DFT results

1. Rh3LiNa2O6 (No. 12): DFT (PBEsol) (remark: doubtful) effective mass of electrons 1.29 m_0
2. hcp rhenium, +3% biaxial strain parallel to (10-10), zero out-of-plane strain: DFT (PBEsol) (remark: doubtful) ⟨v_F⟩ 4.838 10⁵ m/s
3. Ti2VCN2 (P3m1): r2SCAN+rVV10 heat of formation -1.5 eV per atom
4. B1 lithium bromide, at 5 gigapascals: DFT (PBEsol) volume per atom 17 Å^3/atom; vs lab value: LiBr (Fm-3m) at ambient pressure: volume = 20.81 Å³/atom (diffraction)
5. RhNiAl2 (P4/mmm): DFT (PBE) heat of formation -0.8 eV per atom
6. Ruddlesden-Popper strontium orthotitanate: DFT (PBEsol) volume per atom 13 Å^3/atom; vs lab value: volume = 13.58 Å³/atom (diffraction)
7. L10 CuNi (No. 123): DFT (PBEsol) (remark: doubtful) DOS near E_F (about ±0.2 eV) 1.154 states/eV per atom
8. hexagonal close-packed magnesium, +4.5% biaxial strain parallel to (10-10), zero out-of-plane strain: DFT (PBE) lowest Γ-point phonon frequency excluding acoustic modes (imaginary reported as negative) 91.69 1/cm
9. Sc2GaN3 (I4/mmm): rev-vdW-DF2 volume per atom 11 Å^3/atom
10. RhIrAgCu (P3m1): DFT (PBEsol) crystal density 13.84 g cm⁻³, average nearest-neighbour interatomic distance 2.644 Å, a-axis lattice constant 2.699 Å, lattice parameter c 8.874 Å, Rh-site bond length averaged over the 12 nearest neighbours 2.664 Å
11. fcc copper, +0.8% (001) biaxial strain: RPBE DOS near E_F (about ±0.2 eV) 0.300 states/eV per atom, ⟨v_F⟩ 11.18 10⁵ m/s, isotropically averaged Drude plasma energy 8.965 eV, free-carrier plasma energy in the ab plane 8.972 eV, c-axis Drude plasma frequency 8.952 eV, orientation-averaged ρλ product 6.941 10⁻¹⁶ Ω m²; vs lab value: unstrained Cu (Fm-3m): plasma energy = 8.8 eV (Drude fit to optical data), plasma energy = 8.76 eV (Drude fit to optical data)
12. GaAl3N4 (P-4m2), +3% uniaxial strain along [001]: PET-OMAD-S (machine-learned potential) (remark: without LO-TO splitting) ω_max(Γ) 804 1/cm
13. sodium iodide (NaI) (No. 225), at 2 gigapascals: DFT (PBE) hole eff. mass (directional harmonic avg.) 0.723 m_0, VRH shear modulus G 11.12 GPa, aggregate Young's modulus Y (VRH) 28.91 GPa, elastic constant C11 49.94 GPa, elastic constant C12 11.16 GPa; vs lab value: NaI (Fm-3m) at ambient pressure: Young's modulus = 22 GPa; NaI (NaCl type, Fm-3m) at ambient pressure: C12 = 8.9 GPa (single crystal, 298 K); NaI (cubic, Fm-3m) at ambient pressure: C11 = 30.07 GPa (single crystal, 300 K); NaI (rock salt, Fm-3m) at ambient pressure: shear modulus = 8.56 GPa (single crystal, 298 K, Hill average of single-crystal constants, ultrasonic pulse)
14. VNbSi (No. 156): DFT (PBEsol) volume per atom 16 Å^3/atom
15. NiHfGe (No. 216), keeping the TiNiGe lattice: DFT (PBEsol) average nearest-neighbour interatomic distance 2.421 Å, Hf-site bond length averaged over the 4 nearest neighbours 2.421 Å
16. InAg (No. 187): PET-MAD-S 1.6 (machine-learned potential) (remark: without LO-TO splitting) ω_max(Γ) 144 1/cm